Computed values

Within a dielectric-dependent hybrid+SOC, a K0.5Ag0.5Nb0.5Sb0.5O3/KNbO3 heterostructure on SrTiO3(001) is found to have a valence-band edge of K0.5Ag0.5Nb0.5Sb0.5O3 above that of KNbO3 of 0.035 eV, a computed band gap of K0.5Ag0.5Nb0.5Sb0.5O3 of 4.047 eV and a computed band gap of KNbO3 of 2.983 eV.
Within r2SCAN+rVV10, fluorite-type NiSi2 (110)/cubic PtSn2 (110) is found to have a work per unit area to separate the interface into two free surfaces of 1.37 J/m2, a shortest distance across the interface of 2.62 Å and a contact potential difference (CPD) of 0.12 eV.
P4/nmm LaOF(001) on Pnma SrRuO3(010) was studied in r2SCAN+rVV10 (remark: an idealized interface; this method failed its lab check), where its inverse interfacial capacitance density in the optical limit equals 0.2 m²/F and its clamped-ion EOT penalty equals 0.1 Å.
Within r2SCAN with hybrid band edges, a-Al0.6Si0.4O1.24N0.31 on 4H-SiC (remark: a learned potential made the glass) is found to have a valence band discontinuity (barrier for holes) of 2.038 eV.
Bi2Te3 (R-3m) was studied in HSE06, where its computed band gap Eg with spin–orbit coupling (SOC) equals 0.27 eV. Experiment gives Bi2Te3 (rhombohedral tetradymite, R-3m) a band gap of 0.15 eV (spectroscopy).
Within r2SCAN+rVV10, P4/nmm HfSiS(001) on I4/mmm Rb2HgO2(001) is found to have a shortest distance across the interface of 3.36 Å and an interfacial dipole of 1.95 eV.
P63/mmc MoSe2(0001) on Cmce P(010) was studied in r2SCAN+rVV10, where its work per unit area to separate the interface into two free surfaces equals 0.35 J/m2, its shortest distance across the interface equals 3.50 Å and its interfacial dipole equals -0.06 eV.
Within r2SCAN with HSE06 band edges, crystalline HfMg on amorphous ZrO2 (remark: a learned potential made the glass; doubtful) is found to have a hole injection barrier of 4.269 eV.